Simulation summary

Crystal & Space group & Case & Functional & Remark & Result & observed \\
\hline
NiAs-type IrSn & - & - & optB86b-vdW & - & V/N 19.6 Å^3/atom & volume = 19.05 Å³/atom (diffraction) \\
AgInAt$_{4}$ & I-4 & -1.6% equibiaxial strain in (001) & HSE06 & - & theoretical band gap 2.09 eV & - \\
SbGaS$_{3}$ & R3c & - & PBEsol & - & hole effective mass m$_{h}$* harmonically averaged over directions 0.466 m0; max. Γ phonon freq. (computed cell) 317.3 cm⁻¹ & - \\
CsAgC2 & P4/mmm & - & r2SCAN+SOC & doubtful & hole effective mass m$_{h}$* harmonically averaged over directions 0.954 m0 & - \\
NaIn$_{3}$P$_{2}$Te$_{2}$ & P-4m2 & - & PBEsol & doubtful: the gap is so narrow that the bands may be inverted & m$_{e}$* 0.08 m0 & - \\
HgZnSeS & Cc & +1.2% uniaxial strain along [010] & r2SCAN & - & E(ε) − E(0) 0.672 meV atom⁻¹; axial stress under uniaxial loading (tensile positive) 0.745 GPa & - \\
inverse perovskite La$_{3}$InN & - & - & LDA & - & V/N 25.3 Å^3/atom & volume = 26.96 Å³/atom (diffraction) \\
Al$_{4}$P$_{3}$As & P-4m2 & - & MACE-MPA-0 (machine-learned potential) & - & stiffness matrix element C44 59.42 GPa; Hill-averaged Poisson ratio 0.303; Vickers hardness predicted by an empirical model 6.456 GPa; longitudinal wave velocity of the polycrystalline aggregate 7.500 km s⁻¹; speed of sound (shear waves, polycrystal) 3.988 km s⁻¹; θ$_{D}$ from the mean sound velocity 478.6 K & - \\
Ag$_{3}$Ga intermetallic & Pm-3m & +1.6% equibiaxial strain in (111) & r2SCAN & - & length of lattice vector a 4.097 angstrom; theoretical density 9.501 g/cm³; avg. NN distance r$_{NN}$ 2.866 angstrom; distance from gallium to the closest atom in its first coordination shell 2.866 angstrom; longest Ga bond length in the first coordination shell 2.928 angstrom; strain along the (111) plane normal -1.615 % & - \\
Ti$_{2}$NbCu$_{3}$ intermetallic & P-6m2 & - & r2SCAN & - & c-axis resistivity–mean free path product 8.512 10⁻¹⁶ Ω m² & - \\
YCuMnGe2 & I-4m2 & -0.75% uniaxial strain along [110] & PBEsol+DMFT & - & long-time d-shell moment in the paramagnet (maximum over sites) 3.103 μ_B; largest instantaneous d-shell moment m$_{inst}$ 3.336 μ_B & - \\
Pb4Ge2SeTe5 & P3m1 & - & TASK & - & m$_{e}$* 0.51 m0 & - \\